First-principles data

Compound & Symmetry & System & observed & Method & Remark & Calculated energy gap [eV] \\
\hline
AgAu$_{3}$O$_{4}$ & P-1, No. 2 & P-1 chemical order, 57% hetero-pairs & - & SOGGA & - & 0.00 \\
In$_{2}$ZrCl$_{6}$ & P-3m1, No. 164 & - & - & HSE06 & - & 3.48 \\
magnesium cobaltite & Fd-3m, No. 227 & - & - & HSEsol & - & 3.97 \\
BaEuAg$_{2}$Cu$_{2}$Ge$_{4}$ & C222, No. 21 & - & - & HSEsol & - & 0.00 \\
ordered Ga$_{0.8}$Al$_{0.2}$Sb & Cm, No. 8 & under uniaxial strain of +0.75% in the [0001] direction & Ga0.8Al0.2Sb (alloy, F-43m): band gap = 0.94 eV (300 K, cast ingot, p-type 8.6e17 to 2.8e18 cm-3, optical) & TPSS & - & 0.22 \\
stannite Cu2CdGeSe4 & I-42m & - & band gap = 1.29 eV (stannite, 300 K, indirect) & HSE06 & - & 0.95 \\
kyanite (Al$_{2}$SiO$_{5}$) & P-1, No. 2 & ε$_{biax}$ = +1% in the (001) plane & unstrained Al2SiO5 (kyanite, P-1): band gap = 9.4 eV (300 K, normal-incidence specular reflectance) & PBEsol & doubtful: a label or description may not fit the structure that was computed & 5.41 \\
CuGePSe & R3m & - & - & HSE12 & - & 0.00 \\
Ir$_{2}$CoAl$_{4}$ & P4/mmm, No. 123 & - & - & MS1 & - & 0.00 \\
Hf$_{2}$NbGa & Cmcm, No. 63 & - & - & HISS & - & 0.00 \\
C$_{4}$H$_{7}$I$_{2}$NS$_{2}$ & Cc, No. 9 & - & - & vdW-DF3-opt2 & - & 2.25 \\
B$_{6}$P$_{3}$NSb$_{2}$ & P3m1, No. 156 & - & - & PBEsol & - & 0.00 \\
ordered MgAs$_{0.5}$P$_{3.5}$ & P1, No. 1 & under uniaxial strain of -2% in the [001] direction & - & B3LYP & - & 1.59 \\
Sn$_{2}$Pt$_{3}$S$_{5}$Se$_{5}$ & P3m1, No. 156 & under 8 GPa & - & rev-vdW-DF2 & - & 0.00 \\
AgHg$_{2}$GaSe$_{2}$S$_{2}$ & P1, No. 1 & same cell size and shape as AgHg$_{2}$InSe$_{2}$S$_{2}$ & - & HSE06 & - & 0.76 \\
ordered Hf$_{0.25}$Zr$_{0.75}$S$_{1.5}$Se$_{0.5}$ & P3m1, No. 156 & - & - & rev-vdW-DF2 & doubtful: the gap is so narrow that the bands may be crossed or inverted & 0.08 \\
Fe$_{12}$NiPd$_{3}$ & Pm-3m, No. 221 & - & - & AM05 & - & 0.00 \\
TaSiGe & P3$_{1}$12, No. 151 & - & TaSiGe (phase not stated): band gap = 0 eV (metallic, no gap) & r²SCAN+SOC & - & 0.00 \\
TiTeSe$_{2}$ & Pm, No. 6 & uniaxially strained by +3.6% along [100], zero transverse strain & - & HSE06+D3(BJ) & - & 0.00 \\
Ni3Pd & I4/mmm & - & - & PBEsol+DMFT & - & 0.00 \\
Rb$_{2}$GeClBr$_{5}$ & I4mm, No. 107 & (001) plane strained biaxially by +2.4%, remaining dimensions unchanged & - & HSE06 & - & 2.29 \\
Fe$_{5}$B$_{2}$Si & I4/mcm, No. 140 & under uniaxial strain of +1.6% in the [100] direction & unstrained Fe5B2Si (I4/mcm): band gap = 0 eV (metallic, no gap) & r2SCAN & - & 0.00 \\
Pb$_{3}$SnS$_{4}$ & Pm-3m, No. 221 & - & - & r2SCAN & - & 0.00 \\
BaTiO3 & Amm2 & - & BaTiO3 (P4mm): band gap = 3.3 eV & HSE06 & - & 3.65 \\
ordered Mg$_{0.75}$Hg$_{0.25}$Se & Pmm2, No. 25 & - & - & HSEsol & - & 2.13 \\
B2 cobalt monosilicide & - & ε$_{biax}$ = -3% in the (001) plane & - & LDA & - & 0.00 \\
Ti$_{3}$Rh$_{6}$SnGe$_{2}$ & Immm, No. 71 & - & - & r²SCAN+SOC & - & 0.00 \\
K$_{4}$AuI$_{2}$Cl & P2/m, No. 10 & - & - & HSE06 & - & 3.78 \\
Au$_{5}$Zn$_{4}$Ge & P4/mmm, No. 123 & under 16 GPa & - & r2SCAN & - & 0.00 \\
ZrCu$_{2}$Sn & P6$_{3}$/mmc, No. 194 & ε$_{biax}$ = -2.4% in the (0001) plane & - & HSE06 & - & 0.00 \\
C$_{20}$H$_{10}$N$_{4}$S$_{2}$ & P-1, No. 2 & - & - & HSE06+D3(BJ) & - & 1.13 \\
quaternary Heusler MnFeCoGa & F-43m & +1.5% biaxial strain in the (001) plane & - & LDA & - & 0.00 \\